First-principles data

orthorhombic Au1 Rh3 Zn4 (space group Pmmm), Al_Zn (next to 4 Au and 4 Rh), on 1 of 16 sublattice sites
functional: WC
remark: doubtful: it includes the strain energy of another functional's geometry
substitution energy: -1.10 eV

hexagonal Sc5 Sn3 (space group P6₃/mcm), V_Sn×, 32-atom supercell, Sn-rich conditions
functional: DFT-HSE06
remark: doubtful: it includes the strain energy of another functional's geometry
formation energy: 3.63 eV

Sc8Ru2ZnCu (space group I4/mmm)
functional: DFT (LDA)
remark: doubtful: it includes the strain energy of another functional's geometry
energy of mixing from Sc4RuZn and Sc4RuCu in the P4/mmm structure: 6.923 meV/atom

monoclinic Cu1 Li2 Ni1 O4 (space group P2/m), Pt_Ni, on 1 of 4 sublattice sites
functional: BLYP
remark: doubtful: it includes the strain energy of another functional's geometry
substitution energy: 0.68 eV

BeZn2SeTe2 (space group P3m1), (11-20) surface, 4.1 Å film
functional: DFT (LDA)
electron affinity: 3.07 eV

cubic Al1 Co2 Zr1 (space group Pm3̄m)
functional: DFT-HSE06
density of states within about 0.4 eV of the Fermi level: 0.417 states/eV per atom
spin polarisation near the Fermi level: -17.68 %
largest spin moment on one atom: 1.638 μB

tetragonal Ca1 Mg3 Sr2 (110) surface (space group P4/mmm), 8.6 Å thick
functional: DFT-HSE06
calculated band gap: 0.00 eV

trigonal Al3 Cu2 Rh1 Zr3 (space group P31m), V_Al×, periodic cell with 27 atoms
functional: AM05
density of states within about 0.4 eV of the Fermi level: 0.786 states/eV per atom

Ag3AuSe2 (space group I4132), Sb substituting for Se, 1 in 8
functional: DFT-HSE06
calculated widest gap near the Fermi level: 0.371 eV
calculated gap between filled and empty levels: 0.000 eV
measured: undoped Ag3AuSe2 (I4132): band gap 0.9 eV (powder, diffuse reflectance)

tetragonal ordered Zr₂Ge₀.₅Si₀.₅ (101) surface (space group P4/mcc), 4.1 Å thick
functional: HISS
work function: 3.52 eV

tetragonal Ba1 Cu1 Pd1 Sb2 (100) surface (space group P4/nmm), 4.7 Å thick
functional: r²SCAN+SOC
work function: 3.49 eV

tetragonal Al2 Cr1 Cu1 Pt2 Ti2 (space group P4̄m2), Mg_Ti, on 1 of 8 sublattice sites
functional: vdW-DF2
density of states within about 0.4 eV of the Fermi level: 0.565 states/eV per atom

double perovskite Ca₂AlTaO₆
functional: DFT-PBEsol
formation energy: -3.17 eV/atom

tetragonal Ca1 P2 Pd4 (space group P4₂/mnm)
functional: DFT-r2SCAN
density of states within about 0.4 eV of the Fermi level: 0.493 states/eV per atom

tetragonal Co1 Fe6 Ni3 (space group P4mm)
functional: DFT-r2SCAN
lattice constant a: 2.501 Å
lattice constant c: 18.18 Å

tetragonal Ag1 Ir3 Sn4 Sr2 (space group P4̄m2), V_Sn× (site 2 of 3), 30-atom simulation cell, with respect to the elemental phases
functional: DFT-PBEsol
formation energy: 2.96 eV

cubic Np4 O3 S1 (space group Pm3̄m)
functional: DFT-PBEsol
lattice constant a: 4.961 Å

monoclinic Sb8 Te3 (space group C2/m), V_Sb× (site 2 of 4), 33-atom supercell, Sb-rich conditions
functional: HSE06+D3(BJ)
remark: doubtful: it includes the strain energy of another functional's geometry
formation energy: 2.31 eV

monoclinic La2 P1 Se1 (space group C2/c)
functional: r²SCAN+SOC
density of states within about 0.4 eV of the Fermi level: 0.396 states/eV per atom

Hf2ZrRhAu2Al3 (space group Amm2), Sc substituting for Zr, 1 in 4
functional: DFT-r2SCAN
substitution energy: -0.12 eV

tetragonal Hf1 In1 Nb1 (space group I4mm), Nb_In×, 27-atom simulation cell, with respect to the elemental phases
functional: r²SCAN+D3(BJ)
formation energy: 0.15 eV

tetragonal Ag2 Ba1 Ga1 Ge1 (100) surface (space group P4/nmm), 4.5 Å thick
functional: DFT-r2SCAN
surface energy: 0.74 J/m2

tetragonal ordered In₀.₂Ga₀.₈As₀.₄Sb₀.₆ (100) surface (space group I4̄m2), 4.3 Å thick
functional: DFT-r2SCAN
calculated smallest direct gap: 0.763 eV

tetragonal Ir3 La2 Si4 Ta1 (space group P4̄m2), W_Ta, on 1 of 4 sublattice sites
functional: r²SCAN+SOC
remark: doubtful: it includes the strain energy of another functional's geometry
substitution energy: 0.92 eV

zinc tungsten oxide (ZnWO<sub>4</sub>) (space group P2/c, No. 13), B incorporated on the Zn sublattice, 1 in 4
functional: DFT-r2SCAN
net spin moment of the cell: 1 μB
largest spin moment on one atom: 0.436 μB

tetragonal Al4 Fe4 Ga4 Sc1 (space group I4/mmm)
functional: DFT-PBEsol
elastic constant C13: 67.83 GPa
elastic constant C33: 282.0 GPa
elastic constant C44: 74.14 GPa
largest spin moment on one atom: 1.394 μB
Poisson's ratio (Hill average): 0.239

tetragonal F4 K1 Na1 O2 W1 (space group P4/nmm), W_Na×, 36-atom simulation cell, with respect to the elemental phases
functional: DFT-PBEsol
formation energy: 5.05 eV

Ni (001) surface, 12.1 Å thick
functional: DFT-r2SCAN
magnetic moment: 0.73 μB/atom

rhombohedral Ir3 Rh1 Y2 (space group R3̄m)
functional: DFT-r2SCAN
density of states within about 0.4 eV of the Fermi level: 0.701 states/eV per atom

monoclinic Ge2 Pt1 S2 Te2 (space group C2/m)
functional: DFT-r2SCAN
hole mass (harmonic mean over directions): 0.470 m_e

trigonal Be2 Mg1 N2 (space group P3̄m1)
functional: MACE-MPA-0 (machine-learned potential)
formation energy: -1.10 eV/atom

Ga2Al3As4Sb (space group Imm2), neutral Al vacancy (site 3 of 3), 30-atom cell
functional: DFT-r2SCAN
remark: doubtful: the moment doesn't fit the electron count, so bands are partly filled on this k-mesh
net spin moment of the cell: 1.865 μB
largest spin moment on one atom: 0.240 μB